First-principles data

Compound & Symmetry & System & Theory & Remark & Result & lab value \\
\hline
Ge4C & I-4m2, No. 119 & - & GFN1-xTB (tight binding) & - & C44 44.69 GPa; ν_VRH 0.294; H_V (empirical estimate) 6.559 GPa; longitudinal sound velocity v_l (polycrystalline) 5.343 km s⁻¹; polycrystalline shear wave velocity 2.884 km s⁻¹; θ_D from elastic constants 357.7 K & - \\
SnPt3SSe7 & P3m1, No. 156 & +2.4% biaxial strain in the (0001) plane, other dimensions held & r2SCAN+rVV10 & - & D(E) averaged from about 0.4 eV below to about 0.4 eV above E_F 0.174 states/eV per atom & - \\
zinc-blende InSb & F-43m & - & PBE+D3(BJ) & - & arithmetic mean of the Voigt and Reuss shear moduli 20.07 GPa; VRH-averaged elastic modulus E 51.97 GPa; C11 59.59 GPa; C12 33.46 GPa; C44 26.77 GPa; ν_VRH 0.295 & shear modulus = 24.2 GPa (zincblende, isotropic polycrystal average), Young's modulus = 61.9 GPa (zincblende, isotropic polycrystal average), C11 = 67.2 GPa (ZnS type, single crystal, adiabatic), C12 = 36.6 GPa (single crystal), C44 = 31.32 GPa (sphalerite, single crystal, extrapolated to 0 K), Poisson's ratio = 0.298 (isotropic average of measured elastic constants) \\
YGaTl & P-62m, No. 189 & - & SevenNet-l3i5 (machine-learned potential) & - & volume per atom 24 Å^3/atom & - \\
WS2 & - & 2D form, on the lattice of WSe2 & MACE-MPA-0 (machine-learned potential) & without LO-TO splitting & maximum zone-center phonon frequency (no LO-TO splitting) 395 cm-1 & - \\
BaNa2S2 & P-3m1 & - & MACE-MPA-0 (machine-learned potential) & - & C44 24.86 GPa; ν_VRH 0.241; longitudinal sound velocity v_l (polycrystalline) 4.720 km s⁻¹; polycrystalline shear wave velocity 2.756 km s⁻¹; θ_D from elastic constants 300.7 K & - \\
chalcopyrite MgSiP2 & I-42d & +0.8% uniaxial strain along [001] & PBEsol & - & calculated lowest direct band-gap energy E_dir 1.193 eV & unstrained MgSiP2 (chalcopyrite, I-42d): band gap = 2.34 eV (UV-vis-NIR transmittance) \\
ordered Mg0.25Zn0.75O & P3m1, No. 156 & +1% biaxial strain in the (0001) plane, other dimensions held & rigid-ion Morse (force field) & - & strain energy 2.352 meV atom⁻¹; average in-plane normal stress (+ tensile, − compressive) 3.152 GPa & - \\
RbLiSO & P3m1, No. 156 & - & revPBE & - & hole conductivity effective mass (directional harmonic mean) 2.869 m_e & - \\
Ti7CN6 & R-3m, No. 166 & - & WC & - & D(E) averaged from about 0.4 eV below to about 0.4 eV above E_F 0.386 states/eV per atom & - \\
Pb2V2Te5 & P-3m1, No. 164 & - & rVV10 & - & heat of formation -0.2 eV atom⁻¹ & - \\
alpha-Ti & P63/mmc & - & PBE & - & D(E) averaged from about 0.2 eV below to about 0.2 eV above E_F 1.091 states/eV per atom; arithmetic mean of the Voigt and Reuss shear moduli 45.33 GPa; VRH-averaged elastic modulus E 119.8 GPa; C11 171.3 GPa; C12 84.78 GPa; C13 75.48 GPa & shear modulus = 42 GPa (α (hcp), polycrystal, 298 K), Young's modulus = 116 GPa (ultrasonic pulse-echo), C11 = 162 GPa (hexagonal, single crystal, 298 K), C12 = 92 GPa (α, hexagonal close-packed, single crystal, 298 K, adiabatic), C13 = 69 GPa (α, hexagonal close-packed, single crystal, 298 K, adiabatic) \\
CdMn3Te4 & P-3m1 & at 3 GPa & MACE-MPA-0 (machine-learned potential) & - & volume per atom 24 Å^3/atom & - \\
Ba3ZnTa2O9 & P-3m1, No. 164 & - & PBEsol & - & calculated band-gap energy 3.4 eV & - \\
HfTaC2 & P2/m, No. 10 & - & PBE & - & crystal density 13.47 g/cm^3; mean NN distance 2.261 angstrom; a 5.582 angstrom; lattice parameter b 3.221 angstrom; c-axis length 7.887 angstrom; angle β between the conventional lattice vectors a and c 90.11 degrees & Ta0.5Hf0.5C (alloy, rock salt, Fm-3m): density = 13.6 g/cm³ (X-ray diffraction) \\
Cu4BN2Cl & P4/mmm, No. 123 & - & PET-MAD-S 1.6 (machine-learned potential) & without LO-TO splitting & maximum zone-center phonon frequency (no LO-TO splitting) 1444 cm-1 & - \\
PHF2 & P212121, No. 19 & -1% biaxial strain in the (001) plane & PBE0@PBE & - & calculated lowest direct band-gap energy E_dir 4.870 eV & - \\
CsBi & P21/c, No. 14 & - & PBE & - & min. Bi–1NN distance 3.069 angstrom; largest Bi–ligand distance in the first coordination shell 3.092 angstrom & - \\
6H-ZnSe & - & - & HSE06@PBE & - & calculated band-gap energy 2.1 eV & ZnSe (F-43m): band gap = 2.6 eV (300 K) \\
LuYAl2O6 & Pmma & Pmma order with 33% unlike pairs & SevenNet-l3i5 (machine-learned potential) & - & heat of formation -3.3 eV atom⁻¹ & - \\
KFeSi2O6 & C2/c, No. 15 & - & PBE+U & - & maximum site-projected spin moment 4.340 Bohr magnetons & - \\
Nb2VRe & P2/m, No. 10 & +2% uniaxial strain along [010], other dimensions held & PET-OMat-S (machine-learned potential) & without LO-TO splitting & maximum zone-center phonon frequency (no LO-TO splitting) 273 cm-1 & - \\
PbHfCSn & Pmm2, No. 25 & on the lattice of PbVCSn & r2SCAN+rVV10 & doubtful & ⟨v_F⟩ 5.170 10⁵ m/s & - \\
GeO2 & P63/mmc, No. 194 & - & HSE06 & - & calculated band-gap energy 4.5 eV & GeO2 (rutile, P42/mnm): band gap = 4.68 eV (10 K, optical absorption) \\
TiMo & Cmmm, No. 65 & at 8 GPa & PET-OMat-S (machine-learned potential) & - & volume per atom 15 Å^3/atom & - \\
CdRhPtBi & F-43m, No. 216 & - & MACE-MPA-0 (machine-learned potential) & without LO-TO splitting & maximum zone-center phonon frequency (no LO-TO splitting) 119 cm-1 & - \\
fcc Au & - & - & rSCAN & - & volume per atom 18 Å^3/atom & volume = 16.96 Å³/atom (diffraction) \\
AsI3 & R-3 & at 1.5 GPa & r2SCAN+D3(BJ) & doubtful & hole conductivity effective mass (directional harmonic mean) 0.831 m_e & - \\
Nb & Im-3m & - & PBE & - & volume per atom 18 Å^3/atom & volume = 18.07 Å³/atom (diffraction) \\
GeBrI & - & sheet, +1.5% biaxial strain in its plane & PBE & doubtful & electron affinity χ 4.1 eV & - \\
YSc2Ga2N5 & R-3m & on the lattice of YSc2In2N5 & HSE06 & - & calculated band-gap energy 2.2 eV & - \\
ordered Cd0.5Zn0.5F2 & - & 2D form, +3.6% uniaxial strain along a shortest lattice vector, other dimensions held & PBEsol & - & strain energy 5.163 meV atom⁻¹; uniaxial membrane stress (negative in compression) 1.581 N/m & - \\